Calculations on a neutral vacancy on the Sr sublattice in tetragonal Sr2ZrSnO6 in I4/m (30 atoms per supercell, pure elements as reference) with RPBE yield a formation energy of 8.71 eV. Calculations on a neutral O interstitial in KBi2 in Fd-3m (24-atom cell, Bi-rich) with MACE-MPA-0 (machine-learned potential) yield a formation energy of -2.04 eV. In experiments on Pt (Fm-3m), the vacancy formation energy is 1.35 eV (by positron annihilation). Calculations on a neutral Pt vacancy in Pt (27 atoms per supercell, pure elements as reference) with PBEsol (remark: doubtful: it includes the strain energy of another functional's geometry) yield a formation energy of 1.66 eV. With PBEsol, we obtain for neutral Li at an interstitial site in monoclinic ordered In0.4Ga0.4Al0.2P in Cm (30 atoms per supercell, pure elements as reference) (remark: doubtful) a formation energy of 0.12 eV. As measured, Fe (α, Im-3m) has a vacancy formation energy of 1.6 eV (ferromagnetic). With r2SCAN, we obtain for a neutral Fe vacancy in bcc Fe in Im-3m (32 atoms per supercell, pure elements as reference) (remark: doubtful: it includes the strain energy of another functional's geometry) a formation energy of 1.86 eV. Calculations on neutral N at an interstitial site in hexagonal WC in P-6m2 ((0001) biaxial strain ε = -1.5%, 36-atom cell, relative to the pure elements) with PET-OMAD-S (machine-learned potential) yield a formation energy of 4.41 eV. Calculations on a neutral S vacancy (next to 3 Ti) in TiSnS2Te2 in P3m1 (24-atom cell, from the pure elements) with LDA yield a formation energy of 3.63 eV. Calculations on a neutral vacancy on the O sublattice in orthorhombic ZnO in Immm (O-rich chemical potentials, 32 atoms per supercell, biaxial ε∥ = -1% in (110)) with PBE+D3(BJ) (remark: doubtful: it includes the strain energy of another functional's geometry) yield a formation energy of 4.13 eV. Calculations on a neutral B self-interstitial in orthorhombic LiBC5 in Amm2 (28 atoms per supercell, pure elements as reference) with rSCAN (remark: doubtful: it includes the strain energy of another functional's geometry) yield a formation energy of 4.18 eV. With r2SCAN, we obtain for a neutral Pt-on-Ni antisite defect (site 3 of 3) in monoclinic PtNi3Si4 in Pm (32 atoms per supercell, pure elements as reference) (remark: doubtful: it includes the strain energy of another functional's geometry) a formation energy of -0.17 eV. Calculations on a neutral Cl vacancy (site 1 of 3) in KNa4Cl5 in C2/m (30-atom cell, from the pure elements) with MACE-MPA-0 (machine-learned potential) yield a formation energy of 3.92 eV. With PBE, we obtain for a neutral vacancy on the Nb sublattice (next to 2 C and 4 N) in orthorhombic Ti2NbCN2 in Amm2 (24 atoms per supercell, pure elements as reference) (remark: doubtful: it includes the strain energy of another functional's geometry) a formation energy of 3.41 eV.